When hexagonal CrLaGe3 in P6_3/mmc (-3% [11-20] uniaxial strain) is calculated with DFT (PBE), the average volume per atom is 19 A^3/atom. Measurements on unstrained CrLaGe3 (P63/mmc) find a volume of 19.20 Å³/atom (295 K, diffraction).
We ran DFT-LDA on trigonal TaSiCSn in P3m1 and found that its DOS within ~0.4 eV of E_F is 0.549 states/eV per atom.
We ran SevenNet-l3i5 (machine-learned potential) on orthorhombic AuKCl2 in Amm2 and found that its lowest Γ-point phonon frequency excluding acoustic modes (imaginary reported as negative) is -55.94 cm-1.
When wurtzite beryllium telluride (-2.4% biaxial strain parallel to (0001)) is calculated with GW (G0W0 from LDA), the calculated band-gap energy is 2.9 eV. In the lab, unstrained BeTe (F-43m) shows a band gap of 2.8 eV.